First-principles data

| formula | symmetry | case | functional | remark | result | expt. |
|---|---|---|---|---|---|---|
| Ta3NbO10 | P1 | - | HSE06 | - | theoretical widest gap near the Fermi level 4.482 eV; theoretical gap between filled and empty levels 4.482 eV | - |
| wolframite-type magnesium tungstate | P2/c, monoclinic | Sr substituting for Mg (SrMg), 12.5% Sr doping | WC | - | theoretical widest gap near the Fermi level 3.405 eV; theoretical gap between filled and empty levels 3.405 eV | undoped MgWO4 (wolframite, monoclinic, P2/c): band gap 4.06 eV |
| KCr3O8 | P-1 | neutral Cr vacancy (6-fold site), 36-atom cell | HISS | - | theoretical widest gap near the Fermi level 1.521 eV; theoretical gap between filled and empty levels 0.702 eV; net spin moment of the cell 3 μB; largest spin moment on one atom 1.591 μB | - |
| monoclinic Rb4AuICl2 | P2/m, monoclinic | O substituting for Cl (OCl) (site 2 of 2), substituted fraction x = 1/8 | HISS | - | theoretical widest gap near the Fermi level 3.014 eV; theoretical gap between filled and empty levels 3.014 eV; net spin moment of the cell 1 μB; largest spin moment on one atom 0.979 μB | - |
| orthorhombic Zr2TiSiO8 | Cmm2, orthorhombic | Nb substituting for Ti (NbTi), substituted fraction x = 1/4 | HSE06 | - | theoretical widest gap near the Fermi level 1.963 eV; theoretical gap between filled and empty levels 1.715 eV; net spin moment of the cell 1 μB; largest spin moment on one atom 0.461 μB | - |
| trigonal In4Ga4P3As5 | P3m1, trigonal | - | HISS | - | theoretical widest gap near the Fermi level 0.957 eV; theoretical gap between filled and empty levels 0.957 eV | - |
| tetragonal Mg3BN3 (magnesium boron nitride) | P4/mmm, tetragonal | Mn substituting for Mg (MnMg) (5-fold site), substituted fraction x = 1/24 | r2SCAN | - | theoretical widest gap near the Fermi level 0.675 eV; theoretical gap between filled and empty levels 0.675 eV | - |
| trigonal HgTe (mercury telluride) | P3_221, trigonal | Ca substituting for Hg (CaHg), 16.7% Ca doping | EV93 | - | theoretical widest gap near the Fermi level 1.184 eV; theoretical gap between filled and empty levels 1.184 eV | undoped HgTe (F-43m): band gap 0 eV (a semimetal, at an unstated temperature) |
| wolframite-type ScTaO4 | P2/c | Ga substituting for Ta, 1 in 4 | HSE06 | - | theoretical widest gap near the Fermi level 3.337 eV; theoretical gap between filled and empty levels 1.888 eV; net spin moment of the cell 2 μB; largest spin moment on one atom 0.818 μB | - |
| ScBr3 (scandium bromide) | - | Te substituting for Br (TeBr) in a sheet, substituted fraction x = 1/24 | HSE06 | doubtful | theoretical widest gap near the Fermi level 1.841 eV | - |
| monoclinic thorium thallium gold telluride (ThTl2Au2Te4) | C2/m, monoclinic | Zn substituting for Tl (ZnTl), substituted fraction x = 1/8 | PBEsol | - | theoretical widest gap near the Fermi level 0.393 eV; theoretical gap between filled and empty levels 0.000 eV | - |
| NaCrSi2O6 | C2/c | neutral Na vacancy, 40-atom cell | r2SCAN+rVV10 | - | theoretical widest gap near the Fermi level 2.533 eV; theoretical gap between filled and empty levels 0.000 eV | - |
| rhombohedral bismuth aluminum fluoride (BiAlF6) | R-3, rhombohedral | - | M06-SX | - | theoretical widest gap near the Fermi level 7.606 eV; theoretical gap between filled and empty levels 7.606 eV | - |
| rhombohedral CdInSbS | R3m, rhombohedral | Ag substituting for Cd (AgCd), substituted fraction x = 1/7 | HSE06 | - | theoretical widest gap near the Fermi level 0.281 eV; theoretical gap between filled and empty levels 0.000 eV | - |
| Pb4Sn3Se2Te5 | Cm | neutral Te vacancy (site 5 of 5), 42-atom cell | PBEsol0 | doubtful | theoretical widest gap near the Fermi level 0.610 eV; theoretical gap between filled and empty levels 0.610 eV | - |
| InAl3PAs3 | Pm | - | HSE06 | - | theoretical widest gap near the Fermi level 2.033 eV; theoretical gap between filled and empty levels 2.033 eV | - |